{"compound": "HfRb2F4Cl2", "space_group": "C2/m", "method": "DFT (PBEsol)", "formation energy from the elements [eV/atom]": -2.96}
{"compound": "Ag3ScAs2O8", "space_group": "C2/m", "method": "LAK", "remark": "doubtful: it includes the strain energy of another functional's geometry", "formation energy from the elements [eV/atom]": -1.63}
{"compound": "Sn2Ge3Se2Te2S", "space_group": "Cm", "method": "DFT-LDA", "remark": "doubtful: it includes the strain energy of another functional's geometry", "alloy formation enthalpy from the Cm parent compounds Sn2Ge3Se2Te3 and Sn2Ge3Se2S3 [meV atom⁻¹]": 21.81}
{"compound": "PtCoBr6", "space_group": "R-3", "method": "HSE06 hybrid DFT", "effective mass of electrons [m_e]": 0.86}
{"compound": "Li3Sb (lithium antimonide)", "space_group": "Fm-3m", "system": "+3.6% shear deformation between [110] and [001]", "method": "RS-DDH", "computed smallest valence-to-conduction band gap at the same k-point [eV]": 2.858, "observed": "Li3Sb (Fm-3m): smallest direct gap 3.1 eV (film, optical)"}
{"compound": "TiO2", "space_group": "I4/mmm", "method": "HSE06 hybrid DFT", "wavenumber of the lowest-lying optical phonon at the Brillouin zone centre (negative if imaginary) [1/cm]": 25.36}
{"compound": "Ag2Ba2AsP", "space_group": "P-6m2", "method": "DFT (PBEsol)", "K_0 [GPa]": 56}
{"compound": "Zr2AlC", "space_group": "P63/mmc", "system": "on the lattice of Ta2AlC", "method": "r²SCAN+SOC", "computed band gap E_g [eV]": 0.00}